Simulation summary

With hybrid DFT (HSE06), we obtain for CuGaOS in P21/c an electronic permittivity of 4.90, a refractive index of 2.21, a birefringence of 0.164, a reflectance below the gap of 0.143 and an electronic polarisability of 9.04 Å³ per formula unit.

With r2SCAN+U and HSE06, we obtain for Ba3Zr2MoO9 in C2/m an electronic permittivity of 4.77, an ionic permittivity of 31.8, a refractive index of 2.18, a birefringence of 0.022, a reflectance below the gap of 0.138 and an electronic polarisability of 28.8 Å³ per formula unit.

With hybrid DFT (HSE06), we obtain for LaHo3S6 in P21/m an electronic permittivity of 5.97, a refractive index of 2.44, a birefringence of 0.038, a reflectance below the gap of 0.176 and an electronic polarisability of 35.3 Å³ per formula unit.

With r2SCAN+U and HSE06, we obtain for GeVF5 in C2/c an electronic permittivity of 2.67, a refractive index of 1.63, a birefringence of 0.114, a reflectance below the gap of 0.058, an electronic polarisability of 8.42 Å³ per formula unit and a highest polar longitudinal frequency of 669 cm-1.

With hybrid DFT (HSE06), we obtain for Sr3ZnIrO6 in C2/c an electronic permittivity of 4.41, a refractive index of 2.10, a birefringence of 0.229, a reflectance below the gap of 0.126 and an electronic polarisability of 19.0 Å³ per formula unit.

Calculations on EuCuSF in P4/nmm with r2SCAN and HSE06 yield an electronic permittivity of 5.21, an ionic permittivity of 7.99, a refractive index of 2.28, a birefringence of 0.278, a reflectance below the gap of 0.153 and an electronic polarisability of 9.11 Å³ per formula unit.

Calculations on KCu2H3P2O8F2 in C2/m with hybrid DFT (HSE06) yield an electronic permittivity of 2.54, a refractive index of 1.59, a birefringence of 0.080, a reflectance below the gap of 0.052 and an electronic polarisability of 16.1 Å³ per formula unit.

Calculations on Ni(BF4)F in C2/c with hybrid DFT (HSE06) yield an electronic permittivity of 2.00, a refractive index of 1.41, a birefringence of 0.041, a reflectance below the gap of 0.029 and an electronic polarisability of 4.83 Å³ per formula unit.

Calculations on calcium bismuth tantalate in Cmc21 with DFT (r2SCAN) yield an electronic permittivity of 5.19, an ionic permittivity of 54.8, a refractive index of 2.28, a birefringence of 0.024, a reflectance below the gap of 0.152 and an electronic polarisability of 26.1 Å³ per formula unit.

Calculations on Sr10(PO4)6S in P-3 with hybrid DFT (HSE06) yield an electronic permittivity of 2.78, a refractive index of 1.67, a birefringence of 0.006, a reflectance below the gap of 0.063 and an electronic polarisability of 53.7 Å³ per formula unit.

Calculations on chalcopyrite zinc germanium dinitride with hybrid DFT (HSE06) yield an electronic permittivity of 5.23, a refractive index of 2.29, a birefringence of 0.009, a reflectance below the gap of 0.153 and an electronic polarisability of 6.32 Å³ per formula unit. Experiment gives ZnGeN2 (alloy, P63mc) a refractive index of 2.35 (film, at 632.8 nm, rutile prism coupling).

With hybrid DFT (HSE06), we obtain for Sr3Pd2O6 in C2/c an electronic permittivity of 4.71, a refractive index of 2.17, a birefringence of 0.355, a reflectance below the gap of 0.136 and an electronic polarisability of 20.5 Å³ per formula unit.

With hybrid DFT (HSE06), we obtain for La3MnFeS7 in P63 an electronic permittivity of 6.72, a refractive index of 2.59, a birefringence of 0.013, a reflectance below the gap of 0.197 and an electronic polarisability of 43.0 Å³ per formula unit.

With DFT (r2SCAN), we obtain for silver metaborate in C2/m an electronic permittivity of 3.52, an ionic permittivity of 3.23, a refractive index of 1.88, a birefringence of 0.082, a reflectance below the gap of 0.093 and an electronic polarisability of 5.35 Å³ per formula unit.

Calculations on CuAlSnSe4 in I-4 with hybrid DFT (HSE06) yield an electronic permittivity of 7.25, a refractive index of 2.69, a birefringence of 0.063, a reflectance below the gap of 0.210 and an electronic polarisability of 27.7 Å³ per formula unit.

Calculations on Ba3La2Cr2Ti3O15 in Cmmm with r2SCAN+U and HSE06 (remark: has imaginary modes) yield an electronic permittivity of 5.26, a refractive index of 2.29, a birefringence of 0.021, a reflectance below the gap of 0.154, an electronic polarisability of 43.2 Å³ per formula unit and a highest polar longitudinal frequency of 756 cm-1.

Calculations on RbCa(NH2)3 in C2/c with DFT (r2SCAN) (remark: has imaginary modes) yield an electronic permittivity of 2.72, a refractive index of 1.65, a birefringence of 0.096, a reflectance below the gap of 0.060, an electronic polarisability of 11.2 Å³ per formula unit and a highest polar longitudinal frequency of 3493 cm-1.

Calculations on Na3IrH6 in Pnma with DFT (r2SCAN) yield an electronic permittivity of 3.14, an ionic permittivity of 4.48, a refractive index of 1.77, a birefringence of 0.031, a reflectance below the gap of 0.078 and an electronic polarisability of 11.5 Å³ per formula unit.

Calculations on B4TeO8 in C2/c with hybrid DFT (HSE06) yield an electronic permittivity of 3.62, a refractive index of 1.90, a birefringence of 0.154, a reflectance below the gap of 0.097 and an electronic polarisability of 12.5 Å³ per formula unit.

Calculations on CaMgCoF6 in P-31c with r2SCAN+U and HSE06 yield an electronic permittivity of 2.06, an ionic permittivity of 3.86, a refractive index of 1.44, a birefringence of 0.021, a reflectance below the gap of 0.032 and an electronic polarisability of 7.18 Å³ per formula unit.

Calculations on Bi3InSn2Se8 in C2/m with r2SCAN and r2SCAN+rVV10 yield an electronic permittivity of 15.2, an ionic permittivity of 37.6, a refractive index of 3.90, a birefringence of 0.649, a reflectance below the gap of 0.350 and an electronic polarisability of 78.0 Å³ per formula unit.

Calculations on Sm2O2Se in P-3m1 with DFT (r2SCAN) yield an electronic permittivity of 5.19, an ionic permittivity of 8.33, a refractive index of 2.28, a birefringence of 0.009, a reflectance below the gap of 0.152 and an electronic polarisability of 12.9 Å³ per formula unit.

Calculations on HoSF in P4/nmm with DFT (r2SCAN) yield an electronic permittivity of 5.36, an ionic permittivity of 9.97, a refractive index of 2.31, a birefringence of 0.290, a reflectance below the gap of 0.157 and an electronic polarisability of 6.71 Å³ per formula unit.

Calculations on Y2NiPdO6 in P21/c with hybrid DFT (HSE06) yield an electronic permittivity of 5.86, a refractive index of 2.42, a birefringence of 0.081, a reflectance below the gap of 0.172 and an electronic polarisability of 16.7 Å³ per formula unit.